DFT results

At the r2SCAN level, Au2CuPS4 [I-4, No. 82] shows a computed E_g^dir of 0.750 eV.
According to B3PW91, AlRhF6 [R-3, No. 148] (under uniaxial strain of +1.5% in the [1-100] direction) has a computed E_g^dir of 4.495 eV.
At the r2SCAN+D3(BJ) level, RbKMgH4 [I4mm, No. 107] (pressure: 5 GPa) shows a computed E_g^dir of 4.321 eV.
At the HSE06 level, ZnAl2O4 spinel [Fd-3m] (-0.5% biaxial strain in the (001) plane) shows a computed E_g^dir of 6.020 eV.
According to DSH, InSe [C2/m, No. 12] has a computed E_g^dir of 2.221 eV. Measurements on InSe (hexagonal layered) find a smallest direct gap of 1.4 eV.
At the HISS+SOC level, MgCu2SiS3Se [Cm] shows a computed E_g^dir of 3.317 eV, a hole conductivity effective mass (directional harmonic mean) of 0.661 mₑ, a VRH shear modulus G of 31.16 GPa, a polycrystalline Young's modulus (Hill) of 82.00 GPa, a Poisson's ratio (Voigt–Reuss–Hill average) of 0.316 and a polycrystalline P-wave velocity of 5.539 km s⁻¹.
According to DD-r2SCANH, fergusonite LuNbO4 (under uniaxial strain of +2.4% in the [100] direction) has a computed E_g^dir of 6.193 eV.
At the r2SCAN level, In4HfO8 [C2/m, No. 12] shows a computed E_g^dir of 2.209 eV.
At the HSE12 level, ScGa2AlN4 [R-3m, No. 166] shows a computed E_g^dir of 3.929 eV.
At the HSE03 level, Ba2CaAl2As4 [C2/m, No. 12] shows a computed E_g^dir of 0.779 eV.
At the PBEsol level, Pb3SnS4 [R-3m, No. 166] (remark: doubtful: the gap is so narrow that the bands may be crossed or inverted) shows a computed E_g^dir of 0.056 eV.
At the mBJ level, Pb6Se3TeS2 [C2/m, No. 12] shows a computed E_g^dir of 0.840 eV.
According to HSE06, SnI2 [P3m1] (+2.25% shear strain between [0001] and [1-100]) has a computed E_g^dir of 2.325 eV. In the lab, SnI2 (layered 2H-PbI2 type (1T) monolayer, P-3m1) shows a band gap of 2.94 eV (monolayer, film, scanning tunnelling spectroscopy).
According to HSE06, Cs2NaLiZn2O4 [Cm, No. 8] has a computed E_g^dir of 3.522 eV.
At the TASK level, HgZn7Se8 [P3m1, No. 156] shows a computed E_g^dir of 1.562 eV.
According to MN12-SX, GaBP2 [P-4m2] (+1% uniaxial strain along [001], other dimensions held) has a computed E_g^dir of 1.524 eV.